Compound, Symmetry, Case, Functional, Remark, Result, measured
Cu1 Ga1 La2 Ni8, P-6m2, -, LDA, -, formation energy -0.34 eV/atom, -
Li2 O6 P1 Ta1, R-3, -, PBE, without LO-TO splitting, highest zone-center phonon frequency 901 cm-1, -
lithium orthotitanate (Li4TiO4), Cmcm, under uniaxial strain of +1% in the [001] direction, LDA, doubtful, hole mass (harmonic mean over directions) 1.984 m_e, -
ordered GaTe0.5S0.5, Ima2, -1.5% equibiaxial strain in (001), PBE, -, volume 26.4 Å³/atom, -
Mo1 S4 Zr1, P-6m2, -, GFN1-xTB (tight binding), doubtful: it relaxed to a cell whose proportions differ from the given one's by over 8%, volume 19.5 Å³/atom, -
C3 Si2 V1, P3m1, -, SevenNet-l3i5 (machine-learned potential), -, elastic constant C11 314.7 GPa; elastic constant C12 150.2 GPa; elastic constant C13 135.3 GPa; elastic constant C33 315.5 GPa; elastic constant C44 -26.06 GPa, -
Fe2MnAs2O10, Fddd, -, r2SCAN, -, net magnetic moment 0.87 μB/atom, -
double perovskite Ba2ScNbO6, Fm-3m, -, CHGNet 0.3.0 (machine-learned potential), -, volume 14.5 Å³/atom, -
Hf1 O6 Ru1 Sr2, I4/m, under uniaxial strain of +1.6% in the [100] direction, PBEsol, -, net magnetic moment 0.20 μB/atom, -
GaAl2As2Sb, P3m1, on the lattice of GaAl2P2Sb, LDA, -, mean distance to the nearest neighbour 2.416 Å; mean distance from the As site to its 4 nearest neighbours 2.411 Å, -
ordered In0.5Ga0.5N, P3m1, -, HSE06@PBE, -, calculated band gap 1.08 eV, "In0.5Ga0.5N (alloy, wurtzite, P63mc): band gap 1.75 eV (film, 295 K, optical absorption)"
CuAl2, I4/mmm, -, PBEsol, -, density 4.555 g/cm³; mean distance to the nearest neighbour 2.608 Å; lattice constant a 2.751 Å; lattice constant c 11.32 Å; mean distance from the Cu site to its 14 nearest neighbours 2.832 Å, "a = 4.05, c = 5.8 Å (θ' (tetragonal), semicoherent precipitate in Al-Cu alloy); CuAl2 (khatyrkite, I4/mcm): density 4.42 g/cm³ (calculated from X-ray cell, natural crystal with minor Zn)"
CuCo2S4, Fd-3m, -, PBE, -, lattice constant a 9.479 Å; density 4.830 g/cm³; mean distance to the nearest neighbour 2.255 Å; shortest distance from S to its first shell of neighbours 2.253 Å; longest distance from S to its first shell of neighbours 2.266 Å, "a = 9.461 Å (spinel), density 4.84 g/cm³ (carrollite)"
ordered Sc0.5In0.5N, R-3m, "(0001) biaxial strain, ε_∥ = -2.4%, ε_⊥ = 0", r2SCAN, -, mean electronic relative permittivity 7.833, -
Cd1 Cu2 O4 Sn1, C2/m, +0.75% equibiaxial strain in (001), PBEsol, -, "energy relative to the unstrained cell 0.976 meV/atom; mean in-plane stress, positive in tension 1.646 GPa", -
C1 Hf1 N1 Ti1, P4/mmm, +2.25% equibiaxial strain in (001), r2SCAN, -, calculated band gap 0.00 eV, -
ordered AlSe0.75S0.25, P3m1, -, PET-OMAD-S+D3(BJ) (machine-learned potential), -, elastic constant C44 3.50 GPa; Poisson's ratio (Hill average) 0.348, -
NiAs-type molybdenum mononitride, P6_3/mmc, under uniaxial strain of +4.5% in the [11-20] direction, PBEsol, -, volume 10.0 Å³/atom, unstrained MoN (P63mc): volume 10.01 Å³/atom (diffraction)
Hg1 Se1 Te1 Zn1, R3m, under uniaxial strain of +2% in the [11-20] direction, vdW-DF-cx, without LO-TO splitting, highest zone-center phonon frequency 208 cm-1, -
ordered NbS1.25Se0.75, P3m1, +2% equibiaxial strain in (0001), PBE+D3(BJ), -, volume 20.3 Å³/atom, -
Li2 Nb1 O6 Ta1, R3, -, revPBE, -, volume 11.2 Å³/atom, -
ScBi2FeO6, R3, +3% biaxial strain in the (0001) plane, PBEsol, -, strain normal to the (0001) plane -2.228 %, -
ZrSnGe2O8, Cmmm, -, SevenNet-0 (machine-learned potential), -, shear modulus (Hill average) 99.02 GPa; Young's modulus (Hill average) 254.1 GPa; Poisson's ratio (Hill average) 0.283; longitudinal speed of sound in a polycrystal 7.446 km/s; transverse speed of sound in a polycrystal 4.095 km/s; elastic Debye temperature 605.2 K, -
ordered Sn0.5Si0.5O2, P2_1, +0.75% [001]/[010] shear strain, PBEsol, doubtful, hole mass (harmonic mean over directions) 5.277 m_e, -
indium(I) iodide (InI), Cmcm, -, r2SCAN, -, volume 37.9 Å³/atom, volume 37.35 Å³/atom (diffraction)
F1 H1 Pb1, F-43m, -, PET-OMat-S (machine-learned potential), -, lowest optical phonon at the zone centre (negative if imaginary) 18.25 cm⁻¹, -
Li2GeO3, Cmc21, "+1% biaxial strain in the (010) plane, other dimensions held", r2SCAN, -, mean electron effective mass 0.53 m_e, -
Cd2SSe, P3m1, -1.5% biaxial strain in the (0001) plane, PBEsol, -, volume 25.8 Å³/atom, -
NaInClI, P4/mmm, -, revPBE, -, hole mass (harmonic mean over directions) 0.253 m_e, -
ordered Sn0.1Ge0.9, Imm2, -, PBE+D3, doubtful, density of states within about 0.2 eV of the Fermi level 0.039 states/eV per atom, -
ruthenium tetroxide (RuO4), C2/c, -, r2SCAN+D3(BJ), doubtful, hole mass (harmonic mean over directions) 4.441 m_e, -
Co1 P1 Zr1, F-43m, -, MACE-MPA-0 (machine-learned potential), -, bulk modulus 192 GPa, -